DFT results

MoS2Se2W in Cm, #8 / PBE0@PBE / computed VBM–CBM gap 1.8 eV; vs expt.: MoS2Se2W (alloy, P63/mmc): optical gap = 1.74 eV (nanostructure, UV-Vis absorbance)
PdSi2Ti in P21/m, #11 / PET-OMat-S (machine-learned potential) / lowest Γ-point phonon frequency excluding acoustic modes (imaginary reported as negative) 81.99 cm⁻¹
Cl2MgNa4Te2 in I4/mmm, #139 / HSEsol / computed VBM–CBM gap 1.4 eV
CdHg5S5Se in P3m1, #156 / GGA-PBEsol / a-axis length 4.188 Å / c 20.52 Å
TiSnS4 in Imma, (110) surface, 12.5 Å film / HSE / electron affinity (EA) 5.3 eV
C5GeSi2 in Cm, #8, (010)-oriented surface, 4.5 Å film / r²SCAN / E_surf 2.5 J m⁻²
C2SiW in P63mc, #186 / MACE-MPA-0 (machine-learned potential) / C44 68.94 GPa / Hill-averaged Poisson ratio 0.284 / aggregate compressional wave velocity V_P 5.619 km/s / polycrystalline shear wave velocity 3.087 km/s / θ_D from the mean sound velocity 451.8 K
Ag3Zn in C2/m, (010) surface, 4.3 Å film / LDA / work function 4.3 eV
Bi2O2S in I4/mmm / SevenNet-0 (machine-learned potential) / atomic volume 18 A^3/atom
ordered In0.8Ga0.2As in Imm2, #44 / PET-MAD-S 1.6+D3(BJ) (machine-learned potential) / θ_D from the mean sound velocity 246.6 K
Ba2SnPbO6, (100) film, about 9 Å thick, with Se for the outermost O / GGA-PBEsol / average nearest-neighbor distance 2.253 Å / vertical distance between the top and bottom atoms 10.06 Å / nearest-neighbour separation between a substitutional atom and the host film 2.477 Å
Al4CdMgO8 in F-43m, #216, neutral Li interstitial defect, 28-atom cell, from the pure elements / GGA-PBEsol (remark: doubtful: it includes the strain energy of another functional's geometry) / formation energy 2.6 eV
ordered PbSe0.25S0.75, two-dimensional crystal / LDA (remark: doubtful: the cell and its end members may not have kept one structure) / enthalpy of mixing from the two-dimensional end members PbSe and PbS of the same structure type -0.368 meV atom⁻¹
ordered PbSe0.5S0.5 in P4/mmm, #123 / GGA-PBE / formation enthalpy -0.5 eV/atom
ilmenite-type LiNbO3 in R-3, neutral Nb-on-Li antisite, 40-atom cell, from the pure elements / GGA-PBEsol / formation energy 2.6 eV
ordered W0.5Mo0.5Si2 in C2/m, #12, (100)-oriented surface, 11.7 Å film / GGA-PBEsol / DOS near E_F (about ±0.2 eV) 0.390 states/eV per atom
NiCuAl in P3m1, (11-20) surface, 6.7 Å film / GGA-PBE / DOS near E_F (about ±0.2 eV) 0.799 states/eV per atom
ordered Ge0.5Si2.5N4 in Pm, #6, neutral N vacancy defect (site 5 of 8), 28-atom cell, from the pure elements / PET-OMat-S (machine-learned potential) / formation energy 5.0 eV
Al3Cu in Pm-3m, #221, (111)-oriented surface, 4.5 Å film / r²SCAN (remark: doubtful) / DOS near E_F (about ±0.2 eV) 0.655 states/eV per atom
CdZn5O6 in P3m1, neutral Cd vacancy, 48-atom cell / GGA-PBEsol / mean radial displacement of the defect's first coordination shell (positive outward) 0.086 Å / greatest distance moved by any host atom 0.974 Å
AsSSbTe2 in C2/m, #12, (010)-oriented surface, 6.1 Å film / GGA-PBE / electron affinity (EA) 4.6 eV
C15b Cu5Zr, neutral B interstitial defect, 24-atom cell / GGA-PBEsol / DOS near E_F (about ±0.4 eV) 0.398 states/eV per atom
Bi2Br2ClI3, two-dimensional crystal / LAK (remark: doubtful) / electron affinity (EA) 3.9 eV
BiNaO6Zr2 in C2/m, #12 / SevenNet-l3i5 (machine-learned potential) / Voigt–Reuss–Hill shear modulus 28.56 GPa / Hill-averaged Young's modulus 69.42 GPa / highest zone-center phonon frequency of the computed cell 724.9 cm⁻¹ / Hill-averaged Poisson ratio 0.215 / aggregate compressional wave velocity V_P 3.988 km/s / polycrystalline shear wave velocity 2.402 km/s